Computed values

At the HSE06 level, monoclinic HgAsP (C2) (remark: doubtful: it includes the strain energy of another functional's geometry) shows a formation enthalpy of 0.1 eV atom⁻¹.

At the PBEsol level, a two-dimensional structure of PbFBr shows an ionization potential (IP) of 7.0 eV.

According to LAK, tetragonal Al2GaN2As (I4mm) (remark: doubtful: the result may have an error that comes from the set-up or the analysis) has a reflectance (589 nm) of 13.92 %, a refractive index n (λ = 589 nm) of 1.666 and a k at 589 nm of 0.796.

According to AM05, Ag2Cu3In5 (P3m1) has a calculated E_gap of 0.0 eV.

According to PBEsol, tetragonal Fe6CoSi (iron cobalt silicide) (P4/mmm) ((110)-plane biaxial strain: +1.5%, cell clamped out of plane) has a net magnetization of 1.8 μ_B/atom.

According to PBEsol, rhombohedral La2PdCuO6 (lanthanum palladium copper oxide) (R-3) ((0001) biaxial strain, ε = +1%) has a N(E) within ~0.2 eV of EF of 0.518 states/eV per atom, an energy difference ΔE with respect to the unstrained lattice of 1.894 meV per atom and a direction-averaged in-plane stress σip (positive for tension) of 2.641 GPa.

According to HSE06, rhombohedral Ag3InSe2 (silver indium selenide) (R32) has a N(E) within ~0.2 eV of EF of 0.057 states/eV per atom.

At the mBEEF level, MgHg2SSe2 (Cmc21) shows an electron effective mass of 0.11 mₑ.

At the PET-OMat-S (machine-learned potential) level, cubic intermetallic Au7Al (Fm-3m) shows a bulk elastic modulus of 137 GPa.

According to RPA@r²SCAN, tetragonal WRu3CoSi5 (tungsten ruthenium cobalt silicide) (P4mm) has a formation enthalpy of -0.3 eV atom⁻¹.

According to WC, SrCu2S2 (I4/mmm) has a calculated direct band gap of 1.023 eV.

At the r²SCAN+rVV10 level, orthorhombic Ba4BiI5 (barium bismuth iodide) (Immm) (remark: doubtful: it includes the strain energy of another functional's geometry) shows a formation enthalpy of -2.0 eV atom⁻¹.

According to MACE-MPA-0 (machine-learned potential), hexagonal intermetallic Mg4IrAuIn2 (P-6m2) (remark: without LO-TO splitting) has a highest optical phonon frequency at Γ of 303 1/cm.

At the r2SCAN level, monoclinic intermetallic La4CoAg2 (C2/m) (6 GPa) shows a N(E) within ~0.2 eV of EF of 0.862 states/eV per atom.

At the BEEF-vdW level, orthorhombic In2B2As3P (Fmm2) (remark: doubtful: it includes the strain energy of another functional's geometry) shows a formation enthalpy of 0.2 eV atom⁻¹.

When unstrained ZnSnAs2 (I-42d) is measured, the band gap is 0.75 eV. According to HSE06, chalcopyrite ZnSnAs2 (I-42d) (+0.8% uniaxial strain along [110]) has a calculated direct band gap of 0.657 eV, an energy difference ΔE with respect to the unstrained lattice of 0.441 meV per atom and an axial stress under uniaxial loading (tensile positive) of 0.734 GPa.